{"compound": "SnGe₂SiO₈", "space_group": "Imm2, no. 44", "method": "HSE06@PBE", "computed smallest direct gap [eV]": 3.732}
{"compound": "BaI2", "space_group": "Pnma", "method": "r2SCAN", "lowest optical phonon at the zone centre (negative if imaginary) [cm⁻¹]": 24.13, "mean electronic relative permittivity": 3.979, "long-wavelength refractive index (mean over directions)": 1.995}
{"compound": "Ag₅PdSn₂", "space_group": "Pm, no. 6", "method": "PET-OMat-S (machine-learned potential)", "bulk modulus [GPa]": 81}
{"compound": "δ-WN", "space_group": "P6̄m2, no. 187", "method": "PBE", "density of states within about 0.2 eV of the Fermi level [states/eV per atom]": 0.497, "mean Fermi velocity [10⁵ m/s]": 7.215}
{"compound": "MoNbS3Se", "space_group": "Pm", "method": "GFN1-xTB (tight binding)", "volume [Å³ per atom]": 16.8}
{"compound": "TaSi₂Ge₃", "space_group": "P3m1, no. 156", "method": "PET-OMat-S (machine-learned potential)", "formation energy [eV per atom]": 0.41}
{"compound": "KNa₃Ga₆", "space_group": "I4mm, no. 107", "system": "-3% biaxial strain in the (001) plane", "method": "r2SCAN", "remark": "doubtful: the k-mesh, or the interpolation on it, may be too coarse", "density of states within about 0.2 eV of the Fermi level [states/eV per atom]": 0.035}
{"compound": "NiAlF₅", "space_group": "C2/m, no. 12", "system": "+1.6% biaxial strain in the (001) plane", "method": "PBEsol+U", "volume [Å³ per atom]": 11.8}
{"compound": "Hf₅Si₃", "space_group": "P6₃/mcm, no. 193", "system": "on the lattice of Ti5Si3", "method": "LAK", "density of states within about 0.4 eV of the Fermi level [states/eV per atom]": 0.340}
{"compound": "InSb", "space_group": "P4/nmm, no. 129", "method": "optB88-vdW", "computed band gap [eV]": 0.00, "measured": "InSb (zincblende, F-43m): band gap = 0.17 eV (300 K)"}
{"compound": "Sn6SiC3", "space_group": "R3m", "method": "vdW-DF2", "volume [Å³ per atom]": 24.5}
{"compound": "BaSr₂Hf₃O₉", "space_group": "P4/mmm, no. 123", "method": "PBEsol", "mean electron effective mass [electron masses]": 0.46}
{"compound": "Pt₃Fe", "space_group": "Cmmm, no. 65", "system": "+1.5% biaxial strain in the (001) plane", "method": "PBEsol", "density of states within about 0.2 eV of the Fermi level [states/eV per atom]": 1.021, "spin polarisation near the Fermi level [%]": -33.87, "largest spin moment on one atom [μB]": 3.113, "energy relative to the unstrained cell [meV/atom]": 8.806, "mean in-plane stress, positive in tension [GPa]": 6.585, "measured": "unstrained Pt3Fe (Pm-3m): ordered moment = 3.3 μB (for Fe, neutron diffraction)"}
{"compound": "InBN₂", "space_group": "P3m1, no. 156", "method": "HSE06@PBE", "computed smallest direct gap [eV]": 1.282}
{"compound": "W₂MoSi₆", "space_group": "C222, no. 21", "system": "+2% biaxial strain in the (001) plane", "method": "PBEsol", "computed band gap [eV]": 0.00}
{"compound": "elpasolite K₂NaAlF₆", "system": "-0.75% biaxial strain in the (111) plane", "method": "PET-MAD-S 1.6 (machine-learned potential)", "energy relative to the unstrained cell [meV/atom]": 0.497, "mean in-plane stress, positive in tension [GPa]": -0.781}
{"compound": "Ge₂BiSb₃S₈", "space_group": "Cm, no. 8", "method": "LDA", "remark": "doubtful: it relaxed to a cell whose proportions differ from the given one's by over 8%", "computed band gap [eV]": 0.00}
{"compound": "SrCa₃Fe₂O₆", "space_group": "Cm, no. 8", "method": "PBE+U", "largest spin moment on one atom [μB]": 3.680}
{"compound": "GaSn₂", "space_group": "Fm3̄m, no. 225", "method": "PW91", "remark": "doubtful", "density of states within about 0.2 eV of the Fermi level [states/eV per atom]": 0.588, "mean Fermi velocity [10⁵ m/s]": 9.636}
{"compound": "YGaAl₂N₄", "space_group": "P3m1, no. 156", "method": "MACE-MPA-0 (machine-learned potential)", "lowest optical phonon at the zone centre (negative if imaginary) [cm⁻¹]": 48.90}
{"compound": "Ag₂NiSn", "space_group": "Fm3̄m, no. 225", "system": "at 6 GPa", "method": "PET-OMat-S (machine-learned potential)", "volume [Å³ per atom]": 16.4}
{"compound": "ZrTi₅N₄O₆", "space_group": "Cm, no. 8", "system": "-0.5% biaxial strain in the (001) plane", "method": "PBE", "mean electron effective mass [electron masses]": 1.21}
{"compound": "Hg2PBr", "space_group": "R3m", "method": "LDA", "density of states within about 0.2 eV of the Fermi level [states/eV per atom]": 0.114}
{"compound": "Ag₂VO₃", "space_group": "P2₁/c, no. 14", "method": "r2SCAN", "net magnetic moment [μB per atom]": 0.17}
{"compound": "SiGe₅N₈", "space_group": "Pm, no. 6", "method": "PET-OMat-S (machine-learned potential)", "lowest optical phonon at the zone centre (negative if imaginary) [cm⁻¹]": 113.3}
{"compound": "Al₂PAs", "space_group": "P3m1, no. 156", "system": "-1.5% biaxial strain in the (11-20) plane", "method": "HSE06@PBE", "computed smallest direct gap [eV]": 2.493}
{"compound": "wurtzite ZnO", "method": "RPBE+D3", "computed band gap [eV]": 0.81, "measured": "band gap = 3.16 eV (powder, diffuse reflectance)"}
{"compound": "Al4PAs3", "space_group": "Amm2", "system": "+0.75% biaxial strain in the (001) plane", "method": "GFN1-xTB (tight binding)", "energy relative to the unstrained cell [meV/atom]": 0.598, "mean in-plane stress, positive in tension [GPa]": 0.592}
{"compound": "ScAsSe2Te", "system": "sheet, on the lattice of ScSbSe2Te", "method": "PBE", "remark": "doubtful: differences from other cells or methods may come from unequal k-meshes, smearings or other settings", "lowest optical phonon at the zone centre (negative if imaginary) [cm⁻¹]": 18.83}
{"compound": "NbWS₃Se", "space_group": "P3m1, no. 156", "method": "MACE-MPA-0 (machine-learned potential)", "remark": "doubtful: it includes the strain energy of another functional's geometry", "formation energy [eV per atom]": -0.82}
{"compound": "fcc Ru", "method": "PBEsol", "density of states within about 0.2 eV of the Fermi level [states/eV per atom]": 1.045, "mean Fermi velocity [10⁵ m/s]": 6.956, "shear modulus (Hill average) [GPa]": 208.4, "Young's modulus (Hill average) [GPa]": 520.3, "elastic constant C11 [GPa]": 527.6, "elastic constant C12 [GPa]": 253.4, "measured": "Ru (P63/mmc): Young's modulus = 413.7 GPa (annealed); Ru (hcp, P63/mmc): shear modulus = 173 GPa (298 K, annealed)"}
{"compound": "CuPt-ordered GaAlAs₂", "system": "+1.5% uniaxial strain along [0001]", "method": "PBEsol0", "remark": "doubtful: the k-mesh, or the interpolation on it, may be too coarse", "computed smallest direct gap [eV]": 2.237}